Calculated properties

orthorhombic Al3B5Si (No. 38) was studied in RPBE, where its density of states within about 0.2 eV of the Fermi level equals 0.182 states/eV per atom. orthorhombic CsO (No. 71) was studied in optB86b-vdW, where its calculated smallest direct gap equals 1.654 eV. Within PET-MAD-S 1.6 (machine-learned potential), orthorhombic Hg3Pb2SeTe4 (No. 44) is found to have a formation energy of -0.27 eV per atom. MnCoTe (F-43m) was studied in LDA, where its calculated band gap equals 0.00 eV. Within PBE, tetragonal HNNi2 (No. 115) (constrained to the Ni2NF lattice) is found to have a density of states within about 0.2 eV of the Fermi level of 0.420 states/eV per atom and a mean Fermi velocity of 1.917 10⁵ m/s. Within PBEsol, Al3V3N8 (Pm) (remark: doubtful) is found to have an electron effective mass of 1.57 electron masses. A free-standing 2D crystal of Se2V was studied in PBE, where its mean in-plane Young's modulus of the sheet equals 75.45 N/m and its largest spin moment on one atom equals 0.933 μB. B2 NiAl (Pm-3m) was studied in r2SCAN, where its volume equals 11.7 Å³ per atom. Experimentally, it has a volume of 11.96 Å³/atom (diffraction). monoclinic Co2Mn5O12Sb (No. 12) was studied in PBE+U, where its lattice constant a equals 10.58 Å, its lattice constant b equals 7.435 Å, its lattice constant c equals 7.486 Å and its β of the conventional cell equals 134.8 °. hexagonal N2W (No. 194) was studied in PBE0@PBE, where its calculated band gap equals 2.57 eV. Within PBE, Mn2SeTe (P2/m) (+1.5% uniaxial strain along [001]) is found to have a largest spin moment on one atom of 4.077 μB, an energy relative to the unstrained cell of 1.263 meV/atom and a uniaxial stress, positive in tension of 1.434 GPa. trigonal Hf2SSe3 (No. 156) was studied in B3LYP, where its calculated band gap equals 1.43 eV. Experiment gives Hf2SSe3 (alloy, P-3m1) a band gap of 1.35 eV (300 K, optical absorption edge). tetragonal Br2Cs2F4Zr (No. 123) (uniaxial strain ∥ [001]: +1%) was studied in SCAN (remark: doubtful: it includes the strain energy of another functional's geometry), where its energy relative to the unstrained cell equals 1.756 meV/atom. Within HSE06, Cu2AlGaO4 (P-3m1) is found to have a calculated smallest direct gap of 3.918 eV. tetragonal CuN2RbV (No. 115) was studied in MACE-MPA-0 (machine-learned potential) (remark: without LO-TO splitting), where its highest zone-center phonon equals 480 cm⁻¹. Within LDA, hexagonal AlBC2Na2 (No. 187) (2 GPa) (remark: doubtful) is found to have a lowest optical phonon at the zone centre (negative if imaginary) of 126.9 cm⁻¹. orthorhombic I2Sr (No. 62) was studied in HSE06@PBE, where its calculated smallest direct gap equals 4.714 eV. rhombohedral ClGePYb (No. 160) (+1.6% biaxial strain in (0001), no Poisson relaxation) was studied in rev-vdW-DF2, where its mean distance to the nearest neighbour equals 2.628 Å, its shortest distance from Yb to its first shell of neighbours equals 2.697 Å and its longest distance from Yb to its first shell of neighbours equals 2.868 Å. Within MACE-MPA-0 (machine-learned potential), monoclinic Hf2KO6Sc (No. 12) is found to have a lowest optical phonon at the zone centre (negative if imaginary) of -52.88 cm⁻¹. Within PET-OMat-S (machine-learned potential), spinel Ni3O4 (+3% biaxial strain in (001), no Poisson relaxation) (remark: without LO-TO splitting) is found to have a highest zone-center phonon of 550 cm⁻¹. Within r2SCAN, trigonal AlGaIn2Sb4 (No. 156) (+2.4% isotropic strain within the (0001) plane) is found to have a volume of 33.4 Å³ per atom. Within PW91, cubic FeLa2S6V (No. 225) is found to have a density of states within about 0.2 eV of the Fermi level of 0.835 states/eV per atom, a spin polarisation near the Fermi level of 12.08 % and a largest spin moment on one atom of 2.359 μB. Within PBE, Pt7Cu3 (C2) is found to have a volume of 14.8 Å³ per atom. Within PBE, α-Ta (12 GPa) is found to have a density of states within about 0.2 eV of the Fermi level of 1.255 states/eV per atom and a mean Fermi velocity of 6.371 10⁵ m/s.